DFT results

Formula & Symmetry & Functional & Remark & Total magnetic moment per atom [μ_B/atom] & observed \\
\hline
SrAlSiN3 & Cc & r2SCAN & - & 0.00 & - \\
LiRh3O6 & Cm & r2SCAN & the magnetic order is undecided & 0.00 & - \\
Ru2Si3 (diruthenium trisilicide) & Pca21 & r2SCAN & - & 0.00 & - \\
VCu7P4 & P-43m & r2SCAN & - & 0.00 & - \\
LaSn & Pnma & r2SCAN & - & 0.00 & - \\
CsLuO2 & P63/mmc & r2SCAN & - & 0.00 & - \\
RbGa3F8 & P2/m & r²SCAN+rVV10 & - & 0.00 & - \\
MnGe (manganese monogermanide) & P63/mmc & r2SCAN & - & 1.53 & MnGe (cubic B20 (FeSi type), P213): saturation moment per atom = 1 μB (ceramic, high-field magnetisation) \\
Ga5V5O20·H2O & P1 & r2SCAN & - & 0.00 & - \\
Sc4Nb4F27 & P-1 & r2SCAN & - & 0.00 & - \\
Fe6GeAs & P-6m2 & r2SCAN & - & 1.98 & - \\
IrCu3 & P4/nmm & r2SCAN & - & 0.00 & - \\
PdPt2Au2 & Pmmn & r2SCAN & the magnetic order is undecided & 0.06 & - \\
MgGeO3 (magnesium metagermanate) & C2/m & r2SCAN & - & 0.00 & - \\
CaCuF4 & I4/mcm & r2SCAN & - & 0.00 & - \\
Cd2SiS4 & I-42m & r²SCAN+rVV10 & - & 0.00 & - \\
BaNi2P4 & P6222 & r2SCAN & - & 0.00 & - \\
Mg6GaO8 & Fm-3m & r2SCAN & - & 0.07 & - \\
Li4MgGa2SnO8 & P43 & r2SCAN & - & 0.00 & - \\
GdCuGaGe24Si32P5 & P1 & r2SCAN & the magnetic order is undecided & 0.11 & - \\
BaBeH4 & Pnma & r2SCAN & - & 0.00 & - \\
CaFeVSb2(PO4)6 & R3 & r²SCAN+U & the magnetic order is undecided & 0.09 & - \\
Li3LuO3 & P21/m & r2SCAN & - & 0.00 & - \\
AlIrF6 & P21/c & r2SCAN & - & 0.00 & - \\